Compound  Symmetry  Theory  Atomic volume [A^3/atom]  measured
AuInSn  No. 156  PET-OMAD-S (machine-learned potential)  23.3  -
Sb<sub>3</sub>Ga<sub>3</sub>P<sub>2</sub>As<sub>4</sub>  No. 8  MACE-MPA-0 (machine-learned potential)  24.8  -
K<sub>2</sub>TaNbO<sub>6</sub>  No. 107  r2SCAN  12.8  -
ScGa<sub>3</sub>O<sub>6</sub>  No. 146  MACE-MPA-0 (machine-learned potential)  10.5  -
Sr<sub>2</sub>TiNbO<sub>6</sub>  No. 225  PBEsol  12.4  -
Ga4P2AsSb  R3m  MACE-MPA-0 (machine-learned potential)  23.6  -
CsK<sub>2</sub>RbI<sub>2</sub>Br<sub>2</sub>  No. 119  PBEsol+D3(BJ)  41.7  -
HfTiO4  I41md  MACE-MPA-0+D3(BJ) (machine-learned potential)  11.5  -
In<sub>5</sub>GaAs<sub>3</sub>Sb<sub>3</sub>  No. 6  PBEsol  30.4  -
orthorhombic CdP<sub>2</sub>  -  PBE  23.9  volume 23.07 Å³/atom (diffraction)
CdZn<sub>4</sub>SSe<sub>4</sub>  No. 44  PET-OMAD-S+D3(BJ) (machine-learned potential)  22.1  -
Fe<sub>2</sub>SSe  No. 99  rev-vdW-DF2  17.0  -
Ca<sub>2</sub>CrWO<sub>8</sub>  No. 119  RPBE  15.4  -
K<sub>2</sub>PtS<sub>2</sub>  No. 71  LDA  22.6  volume 23.82 Å³/atom (diffraction)
Sn<sub>3</sub>SeTe<sub>2</sub>  No. 164  PBEsol  29.4  -
Pd  Im-3m  PET-MAD-S 1.6 (machine-learned potential)  15.1  Pd (Fm-3m): volume 14.71 Å³/atom (diffraction)